Computed values

Within vdW-DF3-opt1, TiPt3S3Se5 in Pm (remark: doubtful: the gap is so narrow that the bands may be crossed or inverted) is found to have a calculated minimum direct band gap of 0.235 eV. Within PBEsol+DMFT, Rb2MnI4 in I4/mmm is found to have a calculated E_gap of 3.33 eV. Within MACE-MPA-0 (machine-learned potential), Ba2BiNbO6 in C2/m is found to have a frequency of the lowest Γ-point optical mode (negative values denote imaginary frequencies) of 37.95 1/cm. MgAg2SnS4 in P-42m was studied in DFT-PBEsol, where its formation enthalpy equals -0.54 eV/atom. fluorite-type GeO2 was studied in DFT-r2SCAN, where its mean atomic volume equals 8.9 Å³/atom. Experiment gives GeO2 (P42/mnm) a volume of 9.22 Å³/atom (diffraction). Within DFT-PBEsol, MgHg4Se5 in I-4m2 (remark: doubtful) is found to have a mean κ_lat (T = 300 K) of 0.944 W m⁻¹ K⁻¹, a 300 K lattice thermal conductivity (LTC) transverse to the c axis of 1.064 W m⁻¹ K⁻¹ and a directionally averaged lattice thermal conductivity at 300 K without isotope scattering of 0.949 W m⁻¹ K⁻¹. Ti6Al3CN2 in C2/m was studied in PBEsol+DMFT, where its highest long-lived on-site d-electron moment in the paramagnetic (PM) phase equals 0.109 Bohr magnetons, its largest instantaneous d-shell magnetic moment equals 1.555 Bohr magnetons and its mass enhancement m*/m equals 1.190. Within AM05, Hf3NbGa2N2 in P3m1 is found to have a D(E) averaged from about 0.2 eV below to about 0.2 eV above EF of 0.436 states/eV per atom.